Calculated properties

* cubic Pt₃Rh (Pm3̄m, No. 221): RPA@r2SCAN E_form 0.0 eV per atom
* hexagonal Mg₃La₃Zn₂Al (P6̄2m, No. 189): MS0 E_form -0.3 eV per atom
* orthorhombic BaPtAu₄ (Cmmm, No. 65): HSE06 E_form -0.5 eV per atom
* tetragonal AgGaSn₂ (P4/mmm, No. 123): r2SCAN+rVV10+SOC E_form 0.2 eV per atom
* LiYLuF7 (Amm2): r2SCAN E_form -4.0 eV per atom
* monoclinic VP₂ (C2/m, No. 12): r2SCAN+SOC E_form -0.7 eV per atom
* CaRh2Zn2B (P4/mmm): r2SCAN E_form -0.5 eV per atom
* CsRb4Cl5 (Immm): r2SCAN+D4 E_form -2.3 eV per atom
* cubic LaAl₃ (Pm3̄m, No. 221): r2SCAN E_form -0.3 eV per atom [lab value: LaAl3 (P63/mmc): formation enthalpy = -176 kJ/mol (powder, direct calorimetry)]
* trigonal YAlN₂ (P3m1, No. 156): MACE-MPA-0 (machine-learned potential) E_form -1.3 eV per atom
* trigonal Ga₅AlN₄As₂ (P3m1, No. 156): HSE06 E_form 0.0 eV per atom
* monoclinic Hg₃TeS₂ (C2, No. 5): r2SCAN E_form -0.2 eV per atom